First-principles data

Task: estimate the DFT (PBEsol) result for a thin (111)-oriented layer of gold (Au) (roughly 12 Å in thickness, outermost Au sites occupied by Ag).
Answer: average nearest-neighbour interatomic distance 2.872 Å and nearest-neighbour distance from a substitution site to the rest of the slab 2.864 Å

Task: estimate the r2SCAN meta-GGA result for Fe substituting for Ga (site 2 of 4) in Ga4AlAs5 (Cm) (1 in 12).
Answer: calculated energy of the lowest unoccupied state relative to the highest occupied state 0.137 eV

Task: estimate the r2SCAN meta-GGA result for N substituting for O (site 3 of 3) in thortveitite-type In2Ge2O7 (C2/m) (1 in 21).
Answer: net μ_spin per cell 1 μ_B

Q: What does DFT (PBEsol) give for GeCN₂O (Cc)?
A: The formation energy from the elements is -0.3 eV/atom.

Q: What does revPBE give for a (110) slab of TiRhCoAl (P4mm) (4.2 Å thin film)?
A: The calculated VBM–CBM gap is 0.0 eV.

Q: What does optB88-vdW give for LuScPt2Bi2 (R3m)?
A: The electronic density of states near the Fermi level (within about 0.4 eV) is 0.086 states/eV per atom.

Task: estimate the DFT (PBE) result for a (100) slab of Ga₃As₂Sb (I4̄m2) (4.2 Å thin film).
Answer: specific surface energy 0.4 J/m^2

Q: What does HSE06@PBE give for a (100) slab of beta-gallia (17.7 Å thin film)?
A: The calculated VBM–CBM gap is 4.2 eV.
As measured, bulk Ga2O3 (β, C2/m) has an optical gap of 4.7 eV (single crystal, (100) face, UV transmission).

Q: What does PW91 give for a (110) slab of ordered MnGa₀.₅Al₀.₅ (Pmmm) (10.9 Å thin film) (remark: doubtful: it includes the strain energy of another functional's geometry)?
A: The specific surface energy is 1.5 J/m^2.

Q: What does DFT (PBEsol) give for the (001) surface of TiGeSi (C2/c) (4.3 Å film)?
A: The electronic density of states near the Fermi level (within about 0.2 eV) is 0.769 states/eV per atom.

Task: estimate the optB88-vdW result for a Ga-on-Ge substitution (Ga_{Ge}) (4-fold site) in Hf₂PtNiGe₂ (R3m) (sublattice concentration 1/8).
Answer: calculated max. energy gap near EF 0.708 eV and calculated energy of the lowest unoccupied state relative to the highest occupied state 0.000 eV

Q: What does r2SCAN+rVV10 give for ordered Hf₀.₅Zr₀.₅Se₀.₅S₂.₅ (Pm)?
A: The calculated minimum direct band gap is 1.166 eV.

Task: estimate the DFT (PBEsol) result for a S-on-N substitution (S_{N}) (next to 4 Mo and 2 Nb) in NbMoN₂ (Imm2) (x_S = 6.25%).
Answer: electronic density of states near the Fermi level (within about 0.4 eV) 0.421 states/eV per atom

Q: What does DFT (PBE) give for orthorhombic PtSi (Pnma)?
A: The atomic volume is 15 Å³/atom.
When it is measured, the volume is 14.79 Å³/atom (diffraction).

Task: estimate the PET-OMat-S (machine-learned potential) result for FeRu3 (P63/mmc).
Answer: arithmetic mean of the Voigt and Reuss shear moduli 160.5 GPa, polycrystalline Young's modulus (Hill) 400.2 GPa, elastic stiffness coefficient c11 468.8 GPa, elastic stiffness coefficient c12 136.9 GPa, elastic stiffness coefficient c13 153.0 GPa and elastic stiffness coefficient c33 552.2 GPa

Task: estimate the LDA+U result for a freestanding sheet of H₂CuSO₅ (P1̄) (2 ML).
Answer: largest atomic spin magnetic moment 0.677 μ_B